Calculated properties

We ran r²SCAN on hexagonal close-packed Rb and found that its density of states within about 0.2 eV of the Fermi level is 0.834 states/eV per atom. When K2BaGeO4 [I-4] is calculated with SevenNet-0 (machine-learned potential), the volume is 21 Å³ per atom. We ran PBEsol on Ge4Si [Imma] (-1.5% biaxial strain in the (010) plane) and found that its energy relative to the unstrained cell is 5.418 meV/atom and its mean in-plane stress, positive in tension is -2.619 GPa. We ran PET-MAD-S 1.6 (machine-learned potential) on Na2O [Pn-3m] and found that its volume is 21 Å³ per atom. When Na2O (Fm-3m) is measured, the volume is 14.25 Å³/atom (diffraction). We ran PET-OMat-S (machine-learned potential) on Y2CN [R-3m] and found that its bulk modulus is 131 GPa. When YGa2AlN4 [P2/m] (on the lattice of YSc2AlN4) is calculated with r2SCANh, the calculated band gap is 2.1 eV. We ran PBE on FeCoB2 [P21/m] and found that its volume is 8 Å³ per atom. We ran PBEsol on ZrSiC2 [P63mc] and found that its hole mass (harmonic mean over directions) is 0.686 m_e.